We ran BLYP+D3 on trigonal InGaSb2 [P3m1] and found that its mean atomic volume is 33.9 A^3/atom. When Zr5Al2C3 [R-3m] (+1.6% biaxial strain in the (11-20) plane) is calculated with DFT (PBEsol), the mean atomic volume is 16.6 A^3/atom. We ran optB88-vdW on HfZr2TaS8 [P2/m] and found that its mean atomic volume is 21.8 A^3/atom. We ran DFT-LDA on tetragonal iron (Fe) [I4/mmm] (ε_[100] = -1.6%, uniaxial) and found that its mean atomic volume is 9.9 A^3/atom. As measured, unstrained Fe (Im-3m) has a volume of 11.70 Å³/atom (8 K, diffraction). When LuYAl2O6 [Imm2] is calculated with SevenNet-l3i5 (machine-learned potential), the mean atomic volume is 10.3 A^3/atom. When trigonal Zn6SSe3Te2 [P3m1] (at a pressure of 4.5 GPa) is calculated with DFT (PBE), the mean atomic volume is 23.1 A^3/atom. When tetragonal Ga3P2As [I-4m2] is calculated with MACE-MPA-0+D3(BJ) (machine-learned potential), the mean atomic volume is 21.1 A^3/atom. When Cd4SeTe3 [Cm] is calculated with r2SCAN meta-GGA, the mean atomic volume is 33.6 A^3/atom. We ran DFT-LDA on triclinic K2Li8TaNbO10 [P1] and found that its mean atomic volume is 10.3 A^3/atom. We ran DFT (PBE) on Li2ScTaS4 [P2/m] and found that its mean atomic volume is 16.9 A^3/atom. We ran DFT (PBE) on cubic LiPb2O6I [Fm-3m] (-1.5% (111) biaxial strain) and found that its mean atomic volume is 12.9 A^3/atom. When rhombohedral In8P7As [R3] (ε_[0001] = -2.4%, uniaxial) is calculated with PBE+D3, the mean atomic volume is 23.9 A^3/atom. We ran rev-vdW-DF2 on layered hexagonal scandium mononitride and found that its mean atomic volume is 13.4 A^3/atom. As measured, ScN (Fm-3m) has a volume of 11.46 Å³/atom (diffraction). We ran DFT (PBEsol) on tetragonal Re2AgGa [P4/mmm] and found that its mean atomic volume is 14.7 A^3/atom. We ran r2SCAN meta-GGA on PbSnTe2 [R-3m] and found that its mean atomic volume is 33.6 A^3/atom. We ran DFT-LDA on monoclinic WMo4As4P [Cm] (+2.4% (001) biaxial strain) and found that its mean atomic volume is 15.9 A^3/atom. When NaLaHfTiO6 [F-43m] is calculated with DFT (PBEsol), the mean atomic volume is 12.4 A^3/atom. When rhombohedral Hf5Al2C3 [R-3m] is calculated with DFT (PBEsol), the mean atomic volume is 15.5 A^3/atom. We ran PET-OMat-S (machine-learned potential) on monoclinic PtCo3Si4 [Pm] and found that its mean atomic volume is 12.7 A^3/atom. We ran DFT-LDA on orthorhombic AlB3P4 [Imm2] and found that its mean atomic volume is 16.9 A^3/atom. When trigonal YGa2Al3N6 [P3m1] is calculated with PW91, the mean atomic volume is 12.3 A^3/atom. We ran GFN1-xTB (tight binding) on rock salt lead(II) telluride (at a pressure of 1 GPa) and found that its mean atomic volume is 29.9 A^3/atom. When PbTe (Fm-3m) at ambient pressure is measured, the volume is 33.90 Å³/atom (diffraction). We ran AM05 on cubic tungstic oxide (WO3) [Pm-3m] and found that its mean atomic volume is 13.8 A^3/atom. In experiments on WO3 (P21/c), the volume is 13.24 Å³/atom (diffraction). We ran DFT (PBE) on orthorhombic MnFe3Co2Ni2 [Fmmm] (+2% (001) biaxial strain) and found that its mean atomic volume is 12.0 A^3/atom. We ran r2SCAN meta-GGA on cubic BaCdFeH6 [F-43m] and found that its mean atomic volume is 11.0 A^3/atom. When rhombohedral In2GaAlP4 [R3m] (at a pressure of 2 GPa) is calculated with DFT-LDA, the mean atomic volume is 21.8 A^3/atom. When tetragonal ZrHfN2 [P4/mmm] is calculated with DFT-LDA, the mean atomic volume is 11.4 A^3/atom. We ran r2SCAN meta-GGA on monoclinic CoNiAl2 [P2_1] (ε_[100] = -3%, uniaxial) and found that its mean atomic volume is 11.7 A^3/atom. When orthorhombic CdZnTe2 [Pmn2_1] is calculated with bond-order (force field), the mean atomic volume is 30.6 A^3/atom. When zinc blende SiGe (at a pressure of 6 GPa) is calculated with Tersoff (force field), the mean atomic volume is 20.0 A^3/atom. We ran SevenNet-0 (machine-learned potential) on orthorhombic Sn2SSe [Pmm2] (ε_[001] = +0.75%, uniaxial) and found that its mean atomic volume is 27.0 A^3/atom. When rhombohedral Ta2Nb2MoC5 [R-3m] is calculated with PET-MAD-S 1.6 (machine-learned potential), the mean atomic volume is 11.1 A^3/atom.